Computed values

We ran GLLB-SC on PbPtBr6 (No. 166) and found that its calculated smallest direct gap is 2.010 eV. When GaAl2B3N6 (No. 156) is calculated with LAK, the calculated smallest direct gap is 4.455 eV. When Y3Ge6N11 (No. 100) (biaxial ε_∥ = +1.5%, (001) plane) is calculated with rev-vdW-DF2, the calculated smallest direct gap is 2.764 eV. We ran PBEsol on ordered BaZr0.5Ti0.5O3 (No. 123) and found that its calculated smallest direct gap is 1.982 eV. We ran LDA on PbHgSeTe (R3m) and found that its calculated smallest direct gap is 0.838 eV. When a sheet of Sn2SeTe (+2% biaxial strain in its plane) is calculated with HSE06@PBE, the calculated smallest direct gap is 1.213 eV. We ran GW (G₀W₀@PBE) on B3 zinc(II) oxide and found that its calculated smallest direct gap is 1.701 eV. Measurements on it find a band gap of 3.27 eV (zinc blende). We ran r2SCAN on Ga3Al4NAs6 (No. 160) and found that its calculated smallest direct gap is 0.282 eV. We ran HSE06 on Al6P5As (No. 156) and found that its calculated smallest direct gap is 2.730 eV. When spinel cadmium indate (No. 227) (biaxial ε_∥ = -3%, (110) plane) is calculated with HSE06@PBE, the calculated smallest direct gap is 2.407 eV. We ran HSE06 on ordered Hf0.5Zr0.25Ti0.25O2 (No. 21) and found that its calculated smallest direct gap is 4.639 eV. When AuCu5I6 (No. 156) is calculated with PBE, the calculated smallest direct gap is 0.863 eV. We ran GW (G₀W₀@PBE) on PbSnSeTe (No. 160) and found that its calculated smallest direct gap is 0.189 eV. We ran PBE on CdHgZnTe3 (No. 156) (remark: doubtful: the gap is so narrow that the bands may be crossed or inverted) and found that its calculated smallest direct gap is 0.034 eV. We ran revPBE on Pb3S2Se (No. 139) (biaxial ε_∥ = -1%, (001) plane) and found that its calculated smallest direct gap is 0.269 eV. When ordered Ge0.25Si0.75O2 (No. 5) is calculated with HSE06@PBE, the calculated smallest direct gap is 6.736 eV. When cubic CaTiO3 (Pm-3m) is calculated with PBE, the calculated smallest direct gap is 2.354 eV. When CaTiO3 (orthorhombic perovskite, Pnma) is measured, the smallest direct gap is 3.5 eV (Gamma-Gamma, approximate). When anti-CdCl2-type caesium oxide (biaxial ε_∥ = +2%, (0001) plane) is calculated with HSE06, the calculated smallest direct gap is 2.528 eV. In experiments on unstrained Cs2O (R-3m), the smallest direct gap is 2.2 eV (powder, 4.2 K, optical absorption). When Cd2MgSe3 (P3m1) (+4.5% uniaxial strain along [1-100]) is calculated with r2SCAN, the calculated smallest direct gap is 1.417 eV. We ran GW (G₀W₀@PBE) on InGaP2 (P3m1) (+1.5% biaxial strain in the (0001) plane) and found that its calculated smallest direct gap is 1.074 eV. Experimentally, unstrained InGaP2 (alloy, F-43m) has a band gap of 1.9 eV (295 K). When ordered MgS0.2Te0.8 (No. 160) is calculated with PBEsol0, the calculated smallest direct gap is 3.283 eV. We ran HSE06@PBE on CdMg2O3 (No. 8) and found that its calculated smallest direct gap is 2.751 eV. When GaIn2N3 (No. 164) (at the lattice parameters of AlIn2N3) is calculated with PBE0@PBE, the calculated smallest direct gap is 2.242 eV. When ruthenium monosilicide (RuSi) (No. 198) (at the lattice parameters of FeSi) is calculated with GW (G₀W₀@PBE) (remark: doubtful: the step to a band edge, which was taken from another method's bands, may not hold here), the calculated smallest direct gap is 0.226 eV. When Pb3Zn3TeS2Se3 (No. 157) is calculated with HSE06@PBE, the calculated smallest direct gap is 1.806 eV. When ordered In0.5Ga0.5N (No. 156) (biaxial ε_∥ = -1%, (0001) plane) is calculated with HSE06@PBE, the calculated smallest direct gap is 1.184 eV. Experimentally, In0.5Ga0.5N (alloy, wurtzite, P63mc) has a band gap of 1.75 eV (film, 295 K, optical absorption). When GeSiO4 (P2) is calculated with mBJ, the calculated smallest direct gap is 6.638 eV. We ran PBE+D3(BJ) on HfSnSe4 (P3m1) (at 1.5 GPa) and found that its calculated smallest direct gap is 1.065 eV. We ran r2SCAN on ordered Mg0.2Zn0.8S (No. 160) (biaxial ε_∥ = -1.5%, (0001) plane) and found that its calculated smallest direct gap is 2.862 eV. We ran HSE06@PBE on AsAlO3 (No. 160) (at 4.5 gigapascals) and found that its calculated smallest direct gap is 5.677 eV. When Ta2NbVO10 (No. 6) is calculated with r2SCAN, the calculated smallest direct gap is 1.880 eV. When ordered SnS0.5Se0.25Te0.25 (No. 6) is calculated with r2SCAN, the calculated smallest direct gap is 0.956 eV.